LDA gives ScBiFe₂O₆ (R3) (remark: doubtful) a hole mass (harmonic mean over directions) of 1.376 m_e.
SevenNet-l3i5 (machine-learned potential) gives MgHfO3 (Cm) (remark: without LO-TO splitting) a highest zone-center phonon of 663 cm-1.
In experiments on unstrained Cu3SbS4 (I-42m), the volume is 19.55 Å³/atom (diffraction). LDA predicts that famatinite Cu₃SbS₄ ((100)-plane biaxial strain: -1.5%) has a volume of 18.4 Å³/atom.
PBE gives In2NP (Cm) (remark: doubtful: it includes the strain energy of another functional's geometry) a formation energy of 0.09 eV/atom.
MACE-MPA-0 (machine-learned potential) gives ScGaN₂ (P4/mmm) a bulk modulus of 192 GPa.
PET-OMAD-S (machine-learned potential) predicts that HfTiN₂ (P4/mmm) ((001)-plane biaxial strain: +1%) (remark: without LO-TO splitting) has a highest zone-center phonon of 584 cm-1.
MACE-MPA-0 (machine-learned potential) predicts that Cs₂Sr₂Cl₃Br₃ (P4̄m2) has a formation energy of -2.28 eV/atom.
SevenNet-0 (machine-learned potential) predicts that TaNbMoP₃ (R3) has a bulk modulus of 186 GPa.
PBEsol gives LaYAl₂O₆ (R32) a lowest optical phonon at the zone centre (negative if imaginary) of -85.77 cm⁻¹.
SevenNet-0 (machine-learned potential) gives W₈CoNiSi₂ (P422) a volume of 14.5 Å³/atom.
r2SCAN+rVV10 gives Si₂GeP₄ (P2₁/m) (remark: doubtful: it includes the strain energy of another functional's geometry) a formation energy of 0.15 eV/atom.
rVV10 predicts that Pb₂SnGeF₈ (P4mm) (remark: doubtful) has an electron effective mass of 0.74 m_e.
PBEsol predicts that a 2D form of bismuth telluride has a mean in-plane Young's modulus of the sheet of 52.30 N/m.
PBE+D3 predicts that Sn₂SSe₃ (P3̄m1) (pressurized to 1 GPa) (remark: doubtful: the k-points may have missed a band edge, or a crossing of bands) has a calculated band gap of 0.67 eV.
r2SCAN+rVV10 gives SnCuO₂ (P4mm) a density of states within about 0.2 eV of the Fermi level of 0.379 states/eV per atom and a mean Fermi velocity of 3.716 10⁵ m/s.
PET-OMAD-S (machine-learned potential) predicts that Na₃HF₂ (C2/m) (-1.6% strain applied along the [100] axis) has a volume of 12.7 Å³/atom.
PBE gives Fe₅Mn₃Pt₂ (R3̄m) a density of states within about 0.2 eV of the Fermi level of 1.382 states/eV per atom, a spin polarisation near the Fermi level of -6.13 % and a largest spin moment on one atom of 2.860 μB.
r2SCAN+rVV10 gives ScAl₄GaN₆ (P3m1) a volume of 11.2 Å³/atom.
PBEsol predicts that LiGaO2 (I41/amd) has a formation energy of -2.05 eV/atom.
r2SCAN predicts that Pb₅SSe₄ (Immm) has a volume of 28.9 Å³/atom.
PBE+D3(BJ) gives W₂Mo₂S₃Se₅ (P3m1) ((0001)-plane biaxial strain: +0.8%) a calculated band gap of 0.49 eV.
r2SCAN predicts that SrCdCr4O8 (Immm) has a calculated gap between filled and empty bands at the mesh's k-points, which can be wider than the band gap (0 if under 0.1 eV) of 0.00 eV.
SevenNet-0 (machine-learned potential) gives InGa₂AlO₆ (R3) an elastic constant C44 of 65.34 GPa, a Poisson's ratio (Hill average) of 0.319, a longitudinal speed of sound in a polycrystal of 6.889 km/s, a transverse speed of sound in a polycrystal of 3.550 km/s and an elastic Debye temperature of 542.1 K.
LDA gives SrAg2Si2 (I4/mmm) a calculated band gap of 0.00 eV.
PBE+D3(BJ)+SOC predicts that 2H-SnS2 (P-3m1) (remark: doubtful: it includes the strain energy of another functional's geometry) has an energy relative to the Fd-3m structure of -5.30 meV/atom.
PBE predicts that PbZnSeTe (P3m1) has an electron effective mass of 0.32 m_e.
PBEsol predicts that Pd2CoNiO4 (P2/m) (-3% uniaxial strain along [001]) has a lattice constant a of 4.937 Å, a lattice constant b of 2.857 Å, a lattice constant c of 5.940 Å, a density of 8.031 g/cm³, a mean distance to the nearest neighbour of 1.902 Å and a shortest distance from Pd to its first shell of neighbours of 1.951 Å.
rigid-ion Morse (force field) predicts that BaSrCaMgSi₂O₈ (P3m1) (-3% strain applied along the [0001] axis) has a volume of 12.9 Å³/atom.
As measured, TiO2 (P42/mnm) has a volume of 10.41 Å³/atom (diffraction). WC gives rutile titanium dioxide a volume of 10.4 Å³/atom.
vdW-DF-cx gives WMoO₆ (P4/n) (-0.75% strain applied along the [100] axis) an energy relative to the unstrained cell of 0.408 meV/atom and a uniaxial stress, positive in tension of -1.280 GPa.
MACE-MPA-0 (machine-learned potential) predicts that CdBe3S2Se2 (P3m1) (at 8 GPa) has an elastic constant C44 of 16.56 GPa.
PBEsol gives SbGaNP (Pm) (+1.5% uniaxial strain along [001], other dimensions held) a mean distance to the nearest neighbour of 2.128 Å, a shortest distance from N to its first shell of neighbours of 1.867 Å and a longest distance from N to its first shell of neighbours of 2.309 Å.